Computed values

According to LDA, V2W [P-3m1] has an average volume per atom of 13.5 Å³/atom.
At the B3LYP+SOC level, LuRhF6 [R-3] shows an average volume per atom of 16.9 Å³/atom.
At the HSE06 level, NbMoVCrC2 [P4mm] shows an average volume per atom of 11.3 Å³/atom.
At the PET-MAD-S 1.6+D3(BJ) (machine-learned potential) level, Ca2In2S5 [P-3m1] shows an average volume per atom of 24.9 Å³/atom.
According to EAM (force field), TiCu3 [Pmmn] (uniaxially strained by -2% along [010]) has an average volume per atom of 13.2 Å³/atom.
At the r2SCAN level, ScAl3N4 [P3m1] (biaxially strained by -3% in the (0001) plane) shows an average volume per atom of 10.9 Å³/atom.
At the SOGGA11 level, Ti4Ta4CrMo [P-1] shows an average volume per atom of 17.4 Å³/atom.
At the TM level, Cd4SnS5 [I4/mmm] shows an average volume per atom of 20.7 Å³/atom.
According to LDA, RhNiAl2 [Cmmm] has an average volume per atom of 12.3 Å³/atom.
According to HSE06+D3(BJ), Na2ThCl6 [P-31m] has an average volume per atom of 27.4 Å³/atom.
According to MS2, TiNH [F-43m] has an average volume per atom of 8.5 Å³/atom.
At the SCAN+rVV10 level, TaAl [P21/m] shows an average volume per atom of 16.3 Å³/atom.
At the MACE-MPA-0 (machine-learned potential) level, Na2BaO2 [P-3m1] shows an average volume per atom of 17.4 Å³/atom.
Experiment gives unstrained SiC (P63mc) a volume of 10.34 Å³/atom (diffraction). According to PET-OMat-S (machine-learned potential), 2H-silicon carbide (uniaxially strained by -1.6% along [1-100]) has an average volume per atom of 10.4 Å³/atom.
At the HSE06+D3 level, GaBrI2 [C2/m] shows an average volume per atom of 44.2 Å³/atom.
According to PBEsol, IrRhCdGa [F-43m] has an average volume per atom of 14.9 Å³/atom.
At the SOGGA level, VRuCo2 [P4/mmm] shows an average volume per atom of 11.3 Å³/atom.
According to HISS, Mo2Si3C5 [R3m] (biaxially strained by +2% in the (0001) plane) has an average volume per atom of 11.3 Å³/atom.
At the HSE06 level, TaNbMoRh [P4mm] shows an average volume per atom of 16.1 Å³/atom.
At the HSE06 level, eta-Hf3N2 [R-3m] (P = 4.5 GPa) shows an average volume per atom of 13.6 Å³/atom.
When Na2O (Fm-3m) is measured, the volume is 14.25 Å³/atom (diffraction). At the MACE-MPA-0 (machine-learned potential) level, sodium oxide [Pnma] shows an average volume per atom of 13.8 Å³/atom.
Measurements on Br (Cmce) at ambient pressure find a volume of 31.89 Å³/atom (5 K, diffraction). At the LDA level, bromine [Fmmm] (P = 2 GPa) shows an average volume per atom of 26.9 Å³/atom.
According to mBEEF, MoRuIrO6 [P3m1] (biaxially strained by +0.5% in the (0001) plane) has an average volume per atom of 9.7 Å³/atom.
At the HSE12 level, C2GeSi9 [P3m1] shows an average volume per atom of 16.8 Å³/atom.